First-principles data

## CaF4Mg [I4_1md], substitutional Al impurity at the Ca site, 1 in 4
GGA-PBE results
remark: doubtful
net magnetic moment of the simulation cell (spin only): 0.407 μ_B
largest local spin magnetic moment μ_spin: 0.044 μ_B

## ordered Ge0.3Si0.7 [Cm], substitutional P impurity at the Si site (site 6 of 7), 1 in 21
PET-MAD-S 1.6 (machine-learned potential) results
energy of substitution: 0.1 eV

## willemite-II N4Si3, substitutional O impurity at the N site, 3.12% O
r²SCAN results
calculated largest energy gap near the Fermi level: 4.573 eV
calculated energy gap between occupied and unoccupied states: 0.000 eV
experiment: undoped N4Si3 (cubic spinel, Fd-3m): band gap 4.8 eV (powder, soft X-ray absorption and emission spectroscopy)

## N3Nb2Si [P-3m1], (10-10)-oriented surface, 9.9 Å film
GGA-PBE results
electron work function: 3.9 eV

## Al3BP4 [P-43m]
GGA-PBE results
remark: doubtful: it includes the strain energy of another functional's geometry
BP–AlP mixing energy (F-43m endmembers as reference): 161.1 meV atom⁻¹

## CuPt-ordered In0.5Ga0.5As, substitutional Ge impurity at the In site, 1 in 7
GGA-PBE results
energy of substitution: 0.8 eV

## AgCuO [Cmme], substitutional Pb impurity at the Ag site, 1 in 8
mBJ results
calculated largest energy gap near the Fermi level: 0.861 eV
calculated energy gap between occupied and unoccupied states: 0.000 eV

## TaNi2, (110) film, about 11 Å thick, with Ti for the outermost Ni
GGA-PBE results
mean NN distance: 2.576 Å
geometric thickness (center to center of the outermost atoms): 9.929 Å
distance from a substituted site to the nearest host atom in the film: 2.664 Å

## rutile-type O2Si, (001)-oriented surface, 8.0 Å film
GGA-PBE results
conduction band minimum below the vacuum level: 4.1 eV
experiment: O2Si (phase not stated): electron affinity 0.9 eV

## F6Rb2Si [Fm-3m]
GGA-PBE results
average volume per atom: 18 Å3/atom

## Bi8TeSe5 [P2/m]
PET-OMAD-S+D3(BJ) (machine-learned potential) results
polycrystalline shear modulus in the Voigt-Reuss-Hill approximation: 14.67 GPa
E_Hill: 39.77 GPa
largest normal-mode wavenumber at the simulation cell's Brillouin-zone center: 154.2 cm-1
ν_VRH: 0.355
vL (polycrystal): 2.679 km s⁻¹
transverse wave speed cT in a polycrystalline solid: 1.270 km s⁻¹

## AsB2Sb [R3m], neutral vacant As site, 28-atom cell, from the pure elements
GGA-PBE results
E_form: 5.4 eV

## AlBP2, Zn substituting for Al in a sheet, 1 in 8
GGA-PBEsol results
lattice constant a: 3.428 Å
b-axis length: 6.375 Å
geometric thickness (center to center of the outermost atoms): 0.000 Å
mean dopant–neighbour distance over the 3 closest atoms: 2.214 Å
ΔA_atom/A_atom: -0.791 %

## N3Sc2Y [C2/m], neutral vacant Sc site (site 1 of 2), 24-atom cell
GGA-PBEsol results
remark: doubtful: the moment doesn't fit the electron count, so bands are partly filled on this k-mesh
net magnetic moment of the simulation cell (spin only): 1.539 μ_B
largest local spin magnetic moment μ_spin: 0.237 μ_B

## Ge2SeS, sheet
LDA results
mixing enthalpy ΔH_mix with respect to GeSe and GeS in the same 2D structure: 4.427 meV atom⁻¹

## BiHfSbSr [R3m], (11-20)-oriented surface, 6.4 Å film
optB88-vdW results
electron work function: 3.7 eV

## Na2NbO6Ta [R3]
LAK results
calculated E_gap: 3.3 eV

## AlGa2InS6 [R3]
GGA-PBEsol results
vL (polycrystal): 5.796 km s⁻¹
transverse wave speed cT in a polycrystalline solid: 2.877 km s⁻¹
Debye temperature ΘD from the average sound velocity: 361.7 K

## beta-Ga2O3
HSE06@PBE results
calculated E_gap: 3.7 eV
experiment: band gap 4.9 eV (bulk)

## GeO7ScSiY [P1]
GGA-PBE results
average electron effective mass: 0.55 m₀

## CdMgSe6Zn4 [P3m1]
LDA results
elastic stiffness coefficient c33: 121.2 GPa
elastic stiffness coefficient c44: 17.30 GPa
largest normal-mode wavenumber at the simulation cell's Brillouin-zone center: 329.1 cm-1
CdZn5Se6–CdMg5Se6 mixing energy (P3m1 endmembers as reference): 7.010 meV atom⁻¹

## B2CoFe2Ni [Fmm2], (110)-oriented surface, 3.6 Å film
GGA-PBEsol results
N(E) within ~0.2 eV of EF: 0.880 states/eV per atom
DOS spin polarization near EF: -51.28 %
largest local spin magnetic moment μ_spin: 2.683 μ_B

## Ti3Co3Ge2Si [P3]
r²SCAN results
N(E) within ~0.4 eV of EF: 0.666 states/eV per atom

## Ge-III, substitutional Al (site 2 of 2), 1 in 24
GGA-PBE results
lattice constant a: 6.069 Å
length of lattice vector c: 6.938 Å
mean dopant–neighbour distance over the 4 closest atoms: 2.545 Å
lattice volume change on a per-atom basis: -0.720 %

## Al4CoNiRu2 [R-3m], neutral Ni-on-Al antisite defect (14-fold site), 32-atom cell
GGA-PBEsol results
average outward breathing displacement of the defect's nearest neighbours: -0.016 Å
greatest distance moved by any host atom: 0.035 Å

## CMo2N3Ti2 [Imm2]
GGA-PBEsol results
average volume per atom: 10 Å3/atom

## CuGe4Pd [R-3m]
r²SCAN+rVV10 results
N(E) within ~0.4 eV of EF: 0.342 states/eV per atom

## Cr2NbSe8Ta [Pm]
LDA results
net magnetic moment μ: 0.4 μB per atom

## PbSn3O4 [Amm2], sheet, 1 layer
PBE+D3(BJ) results
harmonic average of the effective mass of holes over crystal directions: 4.441 m₀

## CsCuO [Cmcm], (100)-oriented surface, 8.9 Å film
GGA-PBEsol results
conduction band minimum below the vacuum level: 1.7 eV

## Ge5C3 [P-43m]
GGA-PBE results
vL (polycrystal): 6.671 km s⁻¹
transverse wave speed cT in a polycrystalline solid: 4.083 km s⁻¹
Debye temperature ΘD from the average sound velocity: 545.9 K

## galena (PbS) [Fm-3m], (110) surface, 8.3 Å film
GGA-PBE results
remark: doubtful: it includes the strain energy of another functional's geometry
specific surface energy: 0.3 J/m^2